r²SCAN0 run on NaCl-type calcium telluride, r2SCAN+rVV10 optimized structure finished: theoretical band gap = 3.2 eV; vs experiment: optical gap = 4.1 eV
revPBE run on ruthenium sesquisilicide [Pbcn] finished: theoretical band gap = 0.6 eV; vs experiment: band gap = 1.1 eV (300 K)